| compound | symmetry | system | method | atomic volume [Å^3/atom] | experiment |
|---|---|---|---|---|---|
| HfSTe | P3m1 | - | rVV10 | 27 | - |
| GaInB2Sb4 | Amm2 | - | HISS | 24 | - |
| NaLiCa2AsP | Pm | - | HSEsol | 25 | - |
| CuAg2Pd | I4/mmm | - | HSE06 | 16 | - |
| ordered Cd0.25Hg0.75Te | I-42m | - | optPBE-vdW | 37 | - |
| scandium niobium oxide Sc5Nb2O12 | C2/m | biaxial ε∥ = -1%, (100) plane | r2SCAN | 11 | - |
| MgBaTeSe | Pm | - | SevenNet-l3i5 (machine-learned potential) | 32 | - |
| aluminium monosulfide (AlS) | C2/m | - | PET-MAD-S 1.6+D3(BJ) (machine-learned potential) | 22 | - |
| lead disulfide (PbS2) | Pa-3 | - | PBEsol | 27 | - |
| intermetallic Y4ScAl5 | P4/mmm | - | r2SCAN+rVV10 | 22 | - |
| HgNa2SiS4 | I-42m | uniaxial strain ∥ [110]: -4.5% | AM05 | 24 | - |
| copper hafnium nitride CuHf3N4 | Pm-3m | - | r2SCAN | 11 | - |
| calcium tantalum oxide Ca4Ta2O9 | P6_3/m | - | r2SCANh+SOC | 14 | - |
| intermetallic TiNiCu2 | P4/nmm | - | r2SCAN | 12 | - |
| B3As2Sb | Imm2 | - | r2SCAN | 15 | - |
| intermetallic Nb3Ga | Pmmn | - | PBEsol | 17 | Nb3Ga (Pm-3n): volume = 17.21 Å³/atom (diffraction) |
| Al4BP5 | R3m | - | GFN1-xTB (tight binding) | 20 | - |
| gold silver chloride AuAgCl6 | R-3 | - | BEEF-vdW | 26 | - |
| Ta4ZnPd5 | Cmmm | - | r2SCAN | 16 | - |
| sodium silver platinum fluoride NaAgPtF6 | P312 | - | r2SCAN-L | 15 | - |
| Cd7S2Se2Te3 | C2/m | - | optB88-vdW | 25 | - |
| FeSi-type chromium monogermanide | - | - | PBEsol | 13 | - |
| barium nickel arsenide BaNiAs | P-6m2 | - | PET-OMat-S (machine-learned potential) | 24 | - |
| InGeBi | Cm | - | HSE06 | 26 | - |
| cinnabar-type mercury(II) selenide | - | - | r2SCAN | 28 | HgSe (F-43m): volume = 28.15 Å³/atom (diffraction) |
| Al2In2NSb3 | Amm2 | - | PBEsol | 27 | - |
| CdBeSi2P4 | I-4 | - | PBEsol | 19 | - |
| intermetallic Ba4LiZn | P4/mmm | - | PBEsol | 43 | - |
| rubidium sodium magnesium oxide RbNaMgO2 | C2/c | - | HSE06 | 16 | - |
| vanadium ruthenium cobalt silicide VRuCoSi3 | R3m | - | r2SCAN | 14 | - |
| NbPd2 | I4/mmm | - | PBEsol | 16 | - |
| Ga3Tl2P3S3 | Pm | - | PBEsol | 23 | - |